compound; space group; case; expt.; theory; remark; volume [Å³/atom]
hcp Re; -; biaxial ε_∥ = +2%, (11-20) plane; unstrained Re (P63/mmc): volume 14.71 Å³/atom (diffraction); EAM (force field); -; 15.1
Ga3Al2P4As; Cm; uniaxially strained by +3% along [001]; -; GFN1-xTB (tight binding); -; 22.6
Fe2Co3Ag3; P4mm; -; -; DFT-LDA; -; 12.6
PtBi; Pm-3m; -; PtBi (P63/mmc): volume 22.13 Å³/atom (diffraction); optB88-vdW; -; 22.6
Sr3HfTiO7; I4mm; biaxial ε_∥ = -2.4%, (001) plane; -; SevenNet-l3i5+D3(BJ) (machine-learned potential); -; 13.4
zinc-blende AlSb; -; biaxial ε_∥ = -1.5%, (001) plane; unstrained AlSb (F-43m): volume 28.86 Å³/atom (diffraction); DFT (PBE); -; 30.0
SrAgSCl; P4/nmm; -; -; r2SCAN meta-GGA; -; 23.1
B2 CuPd; Pm-3m; +2% biaxial strain in the (001) plane; unstrained CuPd (Pm-3m): volume 13.34 Å³/atom (diffraction); AM05; -; 13.0
NbWAsP3; Cm; biaxial ε_∥ = -1.2%, (001) plane; -; PET-OMAD-S (machine-learned potential); -; 15.3
ordered MgSe0.25Te0.75; P3m1; biaxial ε_∥ = -1%, (0001) plane; -; SevenNet-l3i5 (machine-learned potential); -; 32.1
Sr3Ir2O7; C2/m; -; -; MACE-MPA-0 (machine-learned potential); doubtful; 13.7
ordered Sn0.5Ge0.5Se; Cm; -; -; rev-vdW-DF2; -; 25.4
ordered Sn0.375Ge0.625; P-43m; -; -; r2SCAN meta-GGA; -; 27.3
GeSi2O6; C222; under 12 GPa; -; PET-MAD-S 1.6 (machine-learned potential); -; 13.2
inverse Heusler Mn2CoAl; F-43m; biaxial ε_∥ = +0.8%, (001) plane; -; MACE-MPA-0 (machine-learned potential); -; 11.8
Nd3Fe6Bi2Sb3; Pmmn; -; -; DFT (PBE); -; 21.2